DFT-r2SCAN gives UCoBN (space group P4/nmm) a volume of 11.3 Å³/atom.
DFT-r2SCAN predicts that rhombohedral LaAl3(BO3)4 (space group R32, No. 155) has a volume of 9.3 Å³/atom.
DFT-PBE gives RbFeAl2F9 (space group Cmmm) a volume of 13.5 Å³/atom.
DFT-r2SCAN gives hexagonal TiB2 a volume of 8.5 Å³/atom. As measured, TiB2 (P6/mmm) has a volume of 8.59 Å³/atom (diffraction).
DFT-HSE06 predicts that tetragonal NaInTe2 (space group I-42d, No. 122) has a volume of 38.7 Å³/atom. In the lab, NaInTe2 (I4/mcm) shows a volume of 31.53 Å³/atom (diffraction).
r2SCAN+U predicts that MnO(OH)2 (space group Cm) has a volume of 8.2 Å³/atom.
DFT-r2SCAN gives monoclinic TlSrPbTaO6 (space group P2_1, No. 4) a volume of 14.1 Å³/atom.
DFT-HSE06 predicts that orthorhombic ZnSiN2 (space group Pna2_1, No. 33) has a volume of 10.3 Å³/atom.
r2SCAN+U gives rhombohedral FeV(BO3)2 (space group R-3, No. 148) a volume of 9.0 Å³/atom.
DFT-PBE predicts that orthorhombic ThBe2C2 (space group Fddd, No. 70) has a volume of 10.6 Å³/atom.
DFT-PBEsol predicts that orthorhombic Rh2Pt (space group Fddd, No. 70) has a volume of 14.0 Å³/atom.
r2SCAN+rVV10 predicts that Fe2NBr2 (space group I4/mmm) has a volume of 19.2 Å³/atom.